[GGA-PBEsol] orthorhombic Cu3NbS2O2 (space group Cmm2): formation enthalpy = -0.8 eV atom⁻¹
[PET-OMAD-S (machine-learned potential)] trigonal bismuth oxide Bi2O3 (space group P-3m1), at 3 GPa: cell volume per atom = 15 Å³ per atom [observed: Bi2O3 (P-421c) at ambient pressure: volume = 16.91 Å³/atom (diffraction)]
[r²SCAN] Li2AuGa (space group F-43m), at 10 GPa (remark: without LO-TO splitting): maximum zone-center phonon frequency (no LO-TO splitting) = 453 cm^-1
[GLLB-SC] cubic BAs (space group F-43m), on the lattice of BP: reciprocal of the direction-averaged inverse hole effective mass = 0.233 m0
[LDA] orthorhombic In2AlAs2Sb (space group Imm2), +2% uniaxial strain along [001] (remark: without LO-TO splitting): maximum zone-center phonon frequency (no LO-TO splitting) = 333 cm^-1
[GGA-PBE] orthorhombic Hf-Ta-W compound HfTaW (space group Imma), on the lattice of HfVW: average nearest-neighbor distance ⟨dNN⟩ = 2.783 Å, Ta-site bond length averaged over the 6 nearest neighbours = 2.636 Å
[GGA-PBE] rock-salt CaSe (space group Fm-3m): lattice parameter a = 5.965 Å, density = 3.726 g/cm3, average nearest-neighbor distance ⟨dNN⟩ = 2.982 Å [observed: a = 5.91 Å (rocksalt), density = 3.82 g/cm³]
[GGA-PBE] rhombohedral tin telluride SnTe (space group R-3m), on the lattice of GeTe (remark: doubtful): near-Fermi-level density of states (DOS, window half-width ≈ 0.2 eV) = 0.117 states/eV per atom
[GGA-PBE] orthorhombic tungsten cobalt silicide WCoSi (space group Amm2), +0.8% uniaxial strain along [010]: theoretical Eg = 0.0 eV
[r²SCAN+SOC] cubic thorium silicide ThSi (space group Pm-3m): cell volume per atom = 24 Å³ per atom [observed: ThSi (Pnma): volume = 24.08 Å³/atom (diffraction)]
[MACE-MPA-0 (machine-learned potential)] tetragonal strontium zirconium lead oxide Sr2ZrPbO6 (space group P4/m) (remark: without LO-TO splitting): maximum zone-center phonon frequency (no LO-TO splitting) = 659 cm^-1
[GGA-PBEsol] niobium molybdenum sulfide NbMoS4, atomically thin sheet, +3% uniaxial strain in its plane, at right angles to a shortest lattice vector, other dimensions held: workfunction = 6.1 eV
[GGA-PBEsol] Mg4PbSiO8 (space group F-43m): electron effective mass m* = 0.24 m0
[r²SCAN] tetragonal magnesium lanthanum yttrium oxide MgLaYO4 (space group I4mm): electron effective mass m* = 0.54 m0
[PET-OMAD-S+D3(BJ) (machine-learned potential)] trigonal Te (space group P3121), +3% shear strain between [1-100] and [0001] (remark: doubtful: it relaxed to a cell whose proportions differ from the given one's by over 8%; without LO-TO splitting): maximum zone-center phonon frequency (no LO-TO splitting) = 111 cm^-1 [observed: unstrained Te (P3121): highest zone-centre phonon = 141.2 cm⁻¹ (powder, Raman)]
[LDA] cubic Au-Sn compound AuSn2 (space group Fm-3m), on the lattice of IrSn2: near-Fermi-level density of states (DOS, window half-width ≈ 0.2 eV) = 0.471 states/eV per atom, C11 = 219.7 GPa, C12 = 161.9 GPa, C44 = -18.22 GPa
[GGA-PBEsol] tetragonal indium gallium aluminum nitride In2GaAlN4 (space group P-4m2) (remark: without LO-TO splitting): maximum zone-center phonon frequency (no LO-TO splitting) = 679 cm^-1
[GGA-PBEsol] MnFePtNi (space group P4mm), -0.8% biaxial strain in the (110) plane: near-Fermi-level density of states (DOS, window half-width ≈ 0.2 eV) = 0.779 states/eV per atom, mean magnitude of the group velocity on the Fermi surface = 3.422 10⁵ m/s, near-EF spin polarization = -37.29 %, largest atomic spin magnetic moment = 3.401 μB, strain energy Es = 1.457 meV per atom, direction-averaged in-plane stress σip (positive for tension) = -2.240 GPa
[HSE06@PBE] GaAlN2 (space group P3m1), +0.5% biaxial strain in the (0001) plane: theoretical lowest direct band-gap energy E_dir = 4.160 eV
[HSE06@PBE] monoclinic ordered Ge0.5Si2.5N4 (space group Pm), +1.5% biaxial strain in the (001) plane: theoretical Eg = 5.2 eV
[AM05] orthorhombic HfSiO4 (space group Cmmm) (remark: without LO-TO splitting): maximum zone-center phonon frequency (no LO-TO splitting) = 851 cm^-1 [observed: HfSiO4 (I41/amd): highest zone-centre phonon = 1022 cm⁻¹ (powder, Raman spectroscopy)]
[MACE-MPA-0 (machine-learned potential)] SiGe (space group Pnma): cell volume per atom = 22 Å³ per atom
[GGA-PBE] cubic potassium tin fluoride K2SnF6 (space group Fm-3m): theoretical lowest direct band-gap energy E_dir = 5.185 eV
[PET-OMAD-S (machine-learned potential)] orthorhombic Sc7BN8 (space group Cmmm): formation enthalpy = -1.6 eV atom⁻¹